{"compound": "Hf2Mn3Ga", "space_group": "R-3m, #166", "method": "DFT (r2SCAN)", "energy of formation [eV/atom]": -0.12}
{"compound": "lithia", "space_group": "Fm-3m, #225", "method": "r2SCAN+rVV10", "volume [Å³/atom]": 7.9, "experimental value": "volume 8.26 Å³/atom (diffraction)"}
{"compound": "In4B2As3Sb3", "space_group": "P3m1", "system": "on the lattice of Ga4B2As3Sb3", "method": "DFT (r2SCAN)", "lowest optical phonon at the zone centre (negative if imaginary) [cm⁻¹]": -27.80}
{"compound": "ordered Sn0.5Ge2.5C", "space_group": "R3m, #160", "system": "-0.75% biaxial strain in the (0001) plane", "method": "DFT (PBEsol)", "remark": "without LO-TO splitting", "top optical phonon [cm-1]": 873}